At the r²SCAN level, YF$_{3}$ (yttrium fluoride) [Cmcm, #63] (remark: without LO-TO splitting) shows a highest phonon wavenumber at q = 0 (without LO–TO splitting) of 466 1/cm. When YF3 (Pnma) is measured, the highest zone-centre phonon is 514 cm⁻¹ (295 K, polarized Raman).